At the rSCAN level, orthorhombic hafnium tantalum carbide HfTa2C3 (Cmmm) (remark: doubtful: it includes the strain energy of another functional's geometry) shows an energy relative to the I4/mmm ordering of -4.325 meV per atom.

At the GGA-PBEsol level, cubic aluminum indium nitride AlIn3N4 (P-43m) shows an average volume per atom of 14.1 Å³/atom.

According to SCAN, B2 MgPd has an average volume per atom of 15.5 Å³/atom. In the lab, MgPd (Pm-3m) shows a volume of 15.19 Å³/atom (diffraction).

According to MACE-MPA-0 (machine-learned potential), In2GaAlAs4 (Pmm2) (on the lattice of In2GaAlSb4) has a lowest Γ-point phonon frequency excluding acoustic modes (imaginary reported as negative) of 56.93 cm^-1.

According to GGA-PBE, orthorhombic intermetallic MnCo7 (Cmm2) has a density of states N(E) averaged over approximately EF ± 0.2 eV of 1.102 states/eV per atom and a largest on-site spin moment of 2.700 Bohr magnetons.

According to PET-OMat-S (machine-learned potential), monoclinic BInN8Sc2Y4 (Pm) has a bulk modulus B of 115 GPa.

According to HSE06@PBE, an isolated sheet of Mo2S3Se (uniaxial Δa/a0 = +1.5% at fixed transverse dimensions, with a the shortest lattice vector) (remark: doubtful) has an ionization potential of 5.69 eV.

According to MACE-MPA-0 (machine-learned potential), alpha-CNb2 (Pnma) (uniaxial [010] strain of +0.8%) has a strain energy of 0.659 meV per atom and a stress along the uniaxial loading direction (positive for tension) of 1.874 GPa.

At the GGA-PBEsol level, trigonal titanium aluminum nitride Ti3AlN4 (P3m1) shows a lowest Γ-point phonon frequency excluding acoustic modes (imaginary reported as negative) of 117.8 cm^-1.

According to GGA-PBE, an isolated sheet of tungsten molybdenum oxide WMoO6 has a calculated electronic band gap of 1.26 eV.

At the MACE-MPA-0 (machine-learned potential) level, monoclinic intermetallic AuCuPd (P2/m) shows an average volume per atom of 15.4 Å³/atom.

According to PET-OMat-S (machine-learned potential), cubic intermetallic BaTiPt4 (F-43m) has an average volume per atom of 19.4 Å³/atom.

At the PBE0 level, orthorhombic FNbSe2 (Amm2) (remark: doubtful: the run may have ended in a false, metastable or unconverged electronic or spin state) shows a calculated electronic band gap of 0.58 eV.

According to DFT-LDA, tetragonal intermetallic Co9PtNi2 (P4/mmm) ((001) plane strained biaxially by +4.5%, remaining dimensions unchanged) has a magnetic moment of 1.37 μ_B/atom.

At the GGA-PBE level, cubic intermetallic Ba3Ca (Fm-3m) shows a formation energy per atom of 0.03 eV/atom.

According to GGA-PBEsol, cubic zirconium hafnium oxide Zr3HfO8 (P-43m) has a me* of 1.19 m_e.